Simulation summary

PtAs₂ (space group No. 15) by PET-OMAD-S (machine-learned potential) => Voigt–Reuss–Hill shear modulus 47.61 GPa, Hill Young's modulus EH 122.7 GPa, Poisson's ratio (Voigt–Reuss–Hill average) 0.288, longitudinal wave speed cL in a polycrystal 4.087 km s⁻¹, speed of sound (shear waves, polycrystal) 2.229 km s⁻¹, Debye temperature from elastic constants 273.0 K [measured: PtAs2 (Pa-3): Debye temperature 325 K (approximate)]
TaCuGe (space group No. 194), on the lattice of ZrCuGe by HSE06 (remark: without LO-TO splitting) => ω_max(Γ) 247 cm^-1
Cs₂BaCaZnSe₄ (space group No. 8) by r2SCAN => a-axis length 17.82 angstrom, length of lattice vector b 4.544 angstrom, c lattice constant 8.637 angstrom, density ρ 4.151 g/cc, average distance from each atom to its closest neighbor 2.913 angstrom, β (conventional cell) 109.4 deg
ordered MgCl₁.₅Br₀.₅ (space group No. 25) by HSE06+D3(BJ) => average volume per atom 26.4 Å^3/atom
CaAg₂Sn (space group No. 123) by r2SCAN (remark: doubtful) => mean Fermi speed 8.852 10⁵ m/s
BaGa₂O₄ (space group No. 227) by r2SCAN+D4 => electron effective mass 0.30 m_0
rocksalt NaBr, +1% uniaxial strain along [110] by GW (G₀W₀@PBE) => calculated lowest direct band-gap energy E_dir 6.713 eV [measured: unstrained NaBr (Fm-3m): band gap 7.1 eV]
HfWMo₂Te₈ (space group No. 5) by LDA => enthalpy of formation -0.29 eV atom⁻¹
GeF4 (space group I-43m) by rVV10 => lowest ω_opt(Γ) (< 0 if imaginary) 127.5 cm^-1
ordered Mg₀.₇₅Zn₀.₂₅O (space group No. 12) by PBEsol => lowest ω_opt(Γ) (< 0 if imaginary) 152.5 cm^-1, average κL at 300 K 13.54 W m-1 K-1, mean phonon thermal conductivity κph at 300 K, excluding phonon-isotope scattering 14.06 W m-1 K-1
HfTi₂C₂N (space group No. 156) by PET-OMat-S (machine-learned potential) => bulk modulus B0 247 GPa
ordered CdSe₀.₅Te₀.₅ (space group No. 156) by r2SCAN => average volume per atom 32.0 Å^3/atom
InGeO₃ (space group No. 162) by PBEsol => relative permittivity εr (electronic contribution, averaged over directions) 4.251, directionally averaged long-wavelength refractive index 2.062
In2PdNi (space group P4/mmm) by rev-vdW-DF2 => average volume per atom 16.6 Å^3/atom
GaZn2SbSO5 (space group P1) by r2SCAN => average volume per atom 12.2 Å^3/atom
LiCu₂Si (space group No. 225) by PET-OMat-S (machine-learned potential) => lowest ω_opt(Γ) (< 0 if imaginary) 130.6 cm^-1
Ti₂ZnSn (space group No. 123) by PBEsol (remark: without LO-TO splitting) => ω_max(Γ) 242 cm^-1
ordered Mg₀.₂₅Cd₀.₂₅Hg₀.₂₅Zn₀.₂₅O (space group No. 8) by r2SCAN (remark: doubtful: the gap is so narrow that the bands may be inverted) => orientationally averaged effective hole mass (harmonic average) 0.244 m_0
Al4AsSb3 (space group Pmm2) by optB88-vdW => electron effective mass 0.11 m_0
La2RhTe (space group R-3m) by HSE06 => enthalpy of formation -1.32 eV atom⁻¹
Ag₂AsOF₅ (space group No. 44) by SevenNet-l3i5 (machine-learned potential) (remark: without LO-TO splitting) => ω_max(Γ) 755 cm^-1
MgCdZnSe₃ (space group No. 160) by r2SCAN => average volume per atom 25.9 Å^3/atom
ordered HfPtSe₃.₅Te₀.₅ (space group No. 6) by HSE06+D3(BJ) (remark: doubtful) => calculated energy band gap 0.24 eV
NiPdIn4 (space group P4/mmm) by r2SCAN => average volume per atom 20.7 Å^3/atom